Mg2ScPd2 intermetallic in #12 | WC | calculated band gap 0.0 eV
ZnLi3 intermetallic in #221 | GGA-PBEsol | calculated band gap 0.0 eV
TaVCu6Zn4 in I4/mmm, at 15 GPa | HSE (remark: doubtful: it relaxed to a cell whose proportions differ from the given one's by over 8%) | calculated band gap 0.0 eV
HfGa2 intermetallic in #191 | r2SCAN+SOC | calculated band gap 0.0 eV
BaZnO2 in P3121 | HSE | calculated band gap 4.0 eV
Ga3AlN2SbP in Cm | optB88-vdW | calculated band gap 0.0 eV
skippenite (Bi2Se2Te) in R-3m | DD-r2SCANH | calculated band gap 1.2 eV; vs experiment: Bi2Se2Te (alloy, R-3m): band gap 0.25 eV (ARPES at 10-80 K)
fct FePt, +3% [100] uniaxial strain | HSE | calculated band gap 0.0 eV
BaEu4La intermetallic in #123 | HSE | calculated band gap 0.0 eV
SnTe (tin telluride) in #166, +1.5% biaxial strain parallel to (0001) | HSE | calculated band gap 0.0 eV; vs experiment: unstrained SnTe (NaCl type, Fm-3m): band gap 0.18 eV (at L)
HfRh2Pd intermetallic in #123 | r2SCAN-L | calculated band gap 0.0 eV
TiReSi in P-62m | HSE | calculated band gap 0.0 eV
HfTiNi3W intermetallic in #160 | GGA-PBEsol | calculated band gap 0.0 eV
Rb2NaP (rubidium sodium phosphide) in #194 | rSCAN | calculated band gap 0.6 eV
Hf2TiRu3Fe3Ge3 in #44 | HSE | calculated band gap 1.3 eV
CaMg2Sb2 (calcium magnesium antimonide) in #164 | DFT-LDA | calculated band gap 0.8 eV